Simulation summary

crystal & space group & system & lab value & method & volume per atom [Å³ per atom] \\
\hline
Mo2 Ru1 W3 & P4/mmm, #123 & - & - & PET-OMAD-S (machine-learned potential) & 15.2 \\
Cd1 Hf1 Sc4 & P4/mmm, #123 & - & - & r²SCAN+rVV10 & 23.2 \\
Hf1 N4 W4 Zr3 & I4mm, #107 & - & - & MACE-MPA-0 (machine-learned potential) & 13.5 \\
B2 Y1 & I4/mmm, #139 & - & B2 Y1 (P6/mmm): volume = 11.98 Å³/atom (diffraction) & DFT-LDA & 14.6 \\
Bi1 Cd2 P3 Si2 & C2, #5 & - & - & DFT-LDA & 22.9 \\
Ca4 Fe1 & Pm-3m, #221 & - & - & HSE06 hybrid DFT & 38.0 \\
As1 Ga4 P1 Sb2 & I-4, #82 & - & - & GGA-PBEsol & 24.7 \\
CaZrGeO5 & C2/c & +1.6% biaxial strain in the (001) plane & - & GGA-PBEsol & 13.6 \\
Au1 Mg1 Y2 & P4/mmm, #123 & - & - & MACE-MPA-0 (machine-learned potential) & 25.4 \\
Ga1 H4 Rb1 & F-43m, #216 & (111) plane strained biaxially by -0.5% & - & SevenNet-l3i5+D3(BJ) (machine-learned potential) & 16.8 \\
Al2 Sn1 Te1 & I-42d, #122 & - & - & r2SCAN meta-GGA & 30.3 \\
Al3 As1 P2 & I-4m2, #119 & 3 GPa & - & r2SCAN meta-GGA & 20.6 \\